- orthorhombic GaAl2AsP2 (Imm2): MACE-MPA-0+D3(BJ) (machine-learned potential) formation energy -0.48 eV/atom
- orthorhombic TiVO4 (Pnc2): GGA-PBEsol formation energy -2.77 eV/atom
- orthorhombic SnPbZrTiO6 (Imm2): GGA-PBE (remark: doubtful: it includes the strain energy of another functional's geometry) formation energy -2.35 eV/atom
- rhombohedral CdHfO3 (R32): DFT-LDA (remark: doubtful: it includes the strain energy of another functional's geometry) formation energy -2.79 eV/atom
- rhombohedral Cs2Ga2Cl3F3 (R3m): PET-MAD-S 1.6+D3(BJ) (machine-learned potential) formation energy -2.22 eV/atom
- MgCuPI (Pmm2): GGA-PBE formation energy -0.29 eV/atom
- tetragonal Na4BaS2I2 (P4/mmm): PET-OMat-S (machine-learned potential) formation energy -1.33 eV/atom
- trigonal AlIn2Ga3Sb6 (P31m): revPBE (remark: doubtful: it includes the strain energy of another functional's geometry) formation energy -0.14 eV/atom
- trigonal AlGa5N6 (P31m): PET-MAD-S 1.6 (machine-learned potential) formation energy -0.84 eV/atom
- Hg4Zn2Se2STe3 (Pm): GGA-PBEsol formation energy -0.26 eV/atom
- orthorhombic PtSi (Pnma): vdW-DF-cx (remark: doubtful: it includes the strain energy of another functional's geometry) formation energy -0.63 eV/atom; vs lab value: formation enthalpy -120 kJ/mol, or -0.62 eV/atom (298.15 K)
- SiGeAs2O (P21): MACE-MPA-0 (machine-learned potential) formation energy -0.58 eV/atom